Simulation summary

Compound, Space group, System, Functional, Remark, Result, expt.
MgNaKSiS4, #23, -, AM05, -, hole effective mass (harmonic mean over directions) 1.241 m₀, -
GaAuNb4C2, #187, -, TPSS, -, electronic DOS in a window of about ±0.2 eV centered on the Fermi energy 0.384 states/eV per atom, -
Cd5HgS3Se3, #156, -, BEEF-vdW, -, average volume per atom 28.8 Å^3/atom, -
YInSc2N4, #99, -, PET-OMAD-S+D3(BJ) (machine-learned potential), -, lowest ω_opt(Γ) (< 0 if imaginary) 111.5 cm⁻¹, -
InAl3As4, #215, pressurized to 3 GPa, r²SCAN, -, average volume per atom 23.2 Å^3/atom, -
FeRe2MnB4, #6, -, GGA-PBEsol, -, alloy formation enthalpy from the Pm parent compounds Mn3FeB4 and Re3FeB4 -10.76 meV atom⁻¹; ν (Hill average) 0.306; longitudinal wave velocity of the polycrystalline aggregate 6.551 km/s; polycrystalline transverse sound velocity 3.464 km/s; θ_D from the mean sound velocity 555.4 K, -
Al3Cu2Ru, #123, -, PET-OMat-S (machine-learned potential), -, average volume per atom 13.4 Å^3/atom, -
CoFe2Au6Zr3, #12, -, PET-OMat-S (machine-learned potential), -, E_f -0.20 eV per atom, -
hexagonal GaN, -, -, GFN1-xTB (tight binding), -, lowest ω_opt(Γ) (< 0 if imaginary) 97.19 cm⁻¹, -
SrPdBi2O6, R3, -, SevenNet-l3i5 (machine-learned potential), -, E_f -1.26 eV per atom, -
Ni2LaZnAs2, #164, -, PBEsol+DMFT, -, largest local d moment surviving at long times in the paramagnet 0.068 Bohr magnetons; largest instantaneous d-shell magnetic moment 0.949 Bohr magnetons; quasiparticle mass enhancement 1.221, -
Zn7CaO8, #156, under biaxial strain of +1.5% in the (10-10) plane, PBEsol+D3(BJ), -, calculated bandgap energy 1.14 eV, -
t-ZrO2, -, under biaxial strain of -2% in the (100) plane, PET-MAD-S 1.6 (machine-learned potential), -, average volume per atom 11.0 Å^3/atom, unstrained ZrO2 (P42/nmc): volume = 11.16 Å³/atom (diffraction)
SiGe, #4, "ε = -3% along [100], all other strain components zero", HSE, -, calculated minimum direct band gap 1.383 eV, -
Al3PtTi2, #156, -, r²SCAN, -, calculated bandgap energy 0.00 eV, -
Mo2NbSe2Te4, #156, pressurized to 3 GPa, r2SCAN+rVV10, without LO-TO splitting, highest-frequency Γ mode without LO–TO splitting 301 cm⁻¹, -
Hg3Cd3Se5Te, #156, under biaxial strain of -1% in the (10-10) plane, HISS, -, calculated minimum direct band gap 0.303 eV; E(ε) − E(0) 1.737 meV atom⁻¹; mean in-plane stress σ_∥ (positive = tensile) -0.904 GPa, -
dehydroxylated pyrophyllite (Al2Si4O11), -, uniaxially strained by +0.75% along [010], r2SCAN+D3(BJ), -, lowest ω_opt(Γ) (< 0 if imaginary) 88.15 cm⁻¹, -
CoMo3, #65, -, HSE, doubtful: it includes the strain energy of another functional's geometry, E_f 0.31 eV per atom, -
MgTe, #166, uniaxially strained by -2% along [11-20], r2SCAN+D3(BJ), -, calculated minimum direct band gap 2.861 eV, unstrained MgTe (F-43m): band gap = 3.6 eV
HgAg2Br2I2, #1, -, GFN1-xTB (tight binding), -, average volume per atom 35.3 Å^3/atom, -
Ge5Si3, #8, "+2% (010) biaxial strain, out-of-plane dimension fixed", GGA-PBEsol, without LO-TO splitting, highest-frequency Γ mode without LO–TO splitting 387 cm⁻¹, -
3R-NbS2, R3m, +0.75% shear strain between [11-20] and [1-100], r2SCAN+D3(BJ), -, avg. NN distance r_NN 2.469 angstrom; shortest Nb–neighbor distance in the first coordination shell 2.468 angstrom; longest Nb–neighbour distance in the first coordination sphere 2.477 angstrom, -
PbGe3Se2Te2, #8, -, HSE, -, calculated bandgap energy 0.90 eV, -
MgSe, #136, pressurized to 3 GPa, GGA-PBEsol, -, average volume per atom 25.4 Å^3/atom, -
Rh2ZrHfSb2, #160, -, GGA-PBEsol, -, bulk modulus K 154 GPa, -
CrWTiC3, #156, -, r²SCAN, -, lowest ω_opt(Γ) (< 0 if imaginary) 82.03 cm⁻¹, -
TiZr3N4O2, #38, -, GGA-PBEsol, doubtful: it relaxed to a cell whose proportions differ from the given one's by over 8%, average volume per atom 16.6 Å^3/atom, -
GeTe, #63, -, rev-vdW-DF2, -, average volume per atom 31.0 Å^3/atom, GeTe (Fm-3m): volume = 27.27 Å³/atom (diffraction)
CuLi4AsBrCl, #44, -, HSE, -, E_f -1.05 eV per atom, -
Zn2Hg2Se3Te, #6, -, Stillinger-Weber (force field), -, lowest ω_opt(Γ) (< 0 if imaginary) 51.84 cm⁻¹, -
V4N3, #139, -, r²SCAN, -, E_f -1.14 eV per atom, -